compound, space group, functional, remark, ΔEf [eV per atom], lab value
Lu₂LaO₄, Cmcm, vdW-DF-cx, doubtful: it includes the strain energy of another functional's geometry, -3.51, -
GaInSc₃N₅, Imm2, rMS-RPBEl, -, -0.93, -
Zn₂Au₉Fe, P4/mmm, MS-B86bl, doubtful: it includes the strain energy of another functional's geometry, -0.08, -
Ti3N4, Pnma, DFT-PBEsol, -, -1.49, -
Zr3TaC2, C2/m, DFT (r2SCAN), -, -0.71, -
LaHg₅Sr₄, P4/mmm, optB88-vdW, doubtful: it includes the strain energy of another functional's geometry, -0.60, -
CsSr2BiO5, Immm, DFT-PBEsol, -, -2.02, -
Zn₄Hg₃CdS₈, P3m1, DFT (r2SCAN), -, -0.65, -
Ti2Mn3Al, Cmmm, RPA@PBEsol, doubtful: it includes the strain energy of another functional's geometry, -0.25, -
Rh₈HfMg₃, P3m1, MACE-MPA-0 (machine-learned potential), -, -0.40, -
PtTiZrHfS₈, P2/m, SCAN, doubtful: it includes the strain energy of another functional's geometry, -1.35, -
Y₃As₂, R3̄m, MACE-MPA-0 (machine-learned potential), -, -1.16, -
In₂Y₃N₅, Immm, DFT (r2SCAN), -, -1.13, -
NaKRbSb, P6̄m2, DFT (r2SCAN), -, -0.56, -
strontium hexafluorogermanate (SrGeF₆), R3̄, SevenNet-0 (machine-learned potential), -, -3.04, -
RePbF₆, R3̄, DFT (r2SCAN), doubtful: it includes the strain energy of another functional's geometry, -2.42, -
FePt3, P4/mmm, OFR2, not the ground state, -0.15, FePt3 (Pm-3m): formation enthalpy = -82.6 kJ/mol (give or take 0.024)
Ti2MnIr2PdAl2, P-4m2, MACE-MPA-0 (machine-learned potential), -, -0.80, -
Nb₂VCN₂, P3̄m1, DFT-PBEsol, -, -0.99, -
SnRhS, P2₁/c, SCAN, -, -0.64, -
GaIrCa₂O₆, C2/m, WC, doubtful: it includes the strain energy of another functional's geometry, -1.99, -
PdCe₂Ge, P2₁/m, DFT (r2SCAN), doubtful: it includes the strain energy of another functional's geometry, -0.78, -
Ti₃WO₈, Immm, DFT (r2SCAN), -, -3.01, -
CaMnCl4, P2/m, DFT-PBEsol, doubtful: it includes the strain energy of another functional's geometry, -1.72, -